Simulation summary

| compound | space group | case | observed | functional | remark | result |
|---|---|---|---|---|---|---|
| beta-InSe | - | uniaxial [11-20] strain of +1% | InSe (P63/mmc): band gap 1.34 eV (as the energy of the lowest free exciton, at 17 K, by optical absorption, on a single crystal) | RS-DDH | - | theoretical band gap 1.19 eV |
| trigonal In3N2P | No. 156 | uniaxial [11-20] strain of +1% | - | SevenNet-0 (machine-learned potential) | without LO-TO splitting | highest zone-center phonon 477 cm⁻¹ |
| hexagonal BaClHS | No. 186 | - | - | r2SCAN+D3(BJ)-ATM | - | formation energy -1.81 eV per atom |
| orthorhombic GaHfTa | No. 69 | - | - | DFT (PBEsol) | - | theoretical band gap 0.00 eV |
| orthorhombic RhRu | No. 59 | at the lattice parameters of RuPt | - | DFT (PBEsol) | - | density of states within about 0.2 eV of the Fermi level 1.125 states/eV per atom; mean Fermi velocity 4.554 10⁵ m/s; Drude plasma energy (mean over directions) 8.068 eV; resistivity times mean free path, ρλ (mean over directions) 4.445 10⁻¹⁶ Ω m² |
| triclinic F2Li | No. 2 | - | - | r2SCAN meta-GGA | - | lowest optical phonon at the zone centre (negative if imaginary) 61.00 cm⁻¹; mean electronic relative permittivity 2.201; long-wavelength refractive index (mean over directions) 1.484 |
| SnSi2Ge | Imm2 | - | - | DFT (PBEsol) | - | formation energy 0.12 eV per atom |
| hexagonal CaPd5 | No. 191 | at the lattice parameters of SrPd5 | - | DFT (PBEsol) | - | density of states within about 0.2 eV of the Fermi level 0.904 states/eV per atom |
| monoclinic Mo2S2SeTe | No. 8 | biaxially strained by -1% in the (100) plane | - | r2SCAN+rVV10 | - | theoretical smallest direct gap 1.406 eV |
| CuPbAsO4 | P-1 | +1.5% biaxial strain in the (001) plane, other dimensions held | - | HSE06 hybrid DFT | - | theoretical smallest direct gap 3.362 eV |
| rhombohedral BaCu2Mg | No. 166 | at the lattice parameters of BaMgAu2 | - | HSE06 hybrid DFT | - | lowest optical phonon at the zone centre (negative if imaginary) 58.19 cm⁻¹ |
| tetragonal AuI4Rb5 | No. 139 | biaxially strained by +1% in the (001) plane | - | DFT (PBEsol) | - | volume 48.0 Å³ per atom |
| monoclinic BiO4Rb2Sb | No. 5 | uniaxial [100] strain of -1.5% | - | optPBE-vdW | - | volume 21.5 Å³ per atom |
| cubic CdF6Hf | No. 225 | at the lattice parameters of ZnHfF6 | - | HSE06 hybrid DFT | doubtful: two programs disagree under PBEsol | theoretical band gap 7.98 eV |
| cubic GaNY3 | No. 221 | uniaxial [001] strain of +1.6% | - | r2SCAN meta-GGA | - | resistivity times mean free path, ρλ (along c) 21.75 10⁻¹⁶ Ω m²; energy relative to the unstrained cell 3.062 meV/atom; uniaxial stress, positive in tension 2.806 GPa |
| EuOH | R-3m | - | - | PBEsol+U | - | largest spin moment on one atom 5.961 μB |
| hexagonal AsC2InV4 | No. 187 | - | - | r2SCAN meta-GGA | - | phonon-limited resistivity at 300 K 45.4 μΩ cm |
| tetragonal AsTaY | No. 139 | - | - | HSEsol | - | lowest optical phonon at the zone centre (negative if imaginary) 125.0 cm⁻¹ |
| orthorhombic CN4Sn2 | No. 41 | - | - | DFT (PBEsol) | - | static dielectric constant 11.2 |
| monoclinic Li2Se3SnSrTe | No. 8 | - | - | r2SCAN+D3(BJ)-ATM | - | electron effective mass 0.45 electron masses |
| tetragonal Al3CoPd2 | No. 123 | - | - | BEEF-vdW | - | volume 13.7 Å³ per atom |
| RbMgAgTe2 | I-4m2 | - | - | DFT-LDA | - | shear modulus (Hill average) 12.48 GPa; Young's modulus (Hill average) 32.60 GPa; elastic constant C11 60.67 GPa; elastic constant C12 11.75 GPa; elastic constant C13 16.23 GPa |
| trigonal Fe5Ge | No. 164 | - | - | WC | - | density of states within about 0.2 eV of the Fermi level 0.899 states/eV per atom; spin polarisation near the Fermi level -20.85 %; largest spin moment on one atom 2.469 μB |
| tetragonal MoRu2W | No. 123 | - | - | SCAN | - | volume 14.3 Å³ per atom |